crystal & space group & functional & formation energy [eV per atom] & experiment \\
\hline
BrIPb & P3m1 & rev-vdW-DF2 & -0.77 & - \\
Bi$_2$Ni & Fm$\bar{3}$m & r2SCAN+rVV10 & 0.09 & - \\
Ba$_3$BrNaS$_3$ & R3m & DFT-r2SCAN & -2.21 & - \\
BBiO$_5$Ti & P2$_1$/c & DFT-r2SCAN & -2.45 & - \\
WS2 & P31m & r2SCAN+rVV10 & -0.72 & WS2 (hexagonal, P63/mmc): formation enthalpy = -0.8962 eV/atom (298 K) \\
F$_5$LiMg$_2$ & C2/m & r2SCAN+U & -3.60 & - \\
La3CoN & Pnma & DFT-r2SCAN & -0.60 & - \\
I$_3$Rb & C2/m & rev-vdW-DF2 & -0.76 & I3Rb (Pnma): formation enthalpy = -346.4 kJ/mol (298.15 K, National Bureau of Standards evaluation of solid-state cell and decomposition-pressure data) \\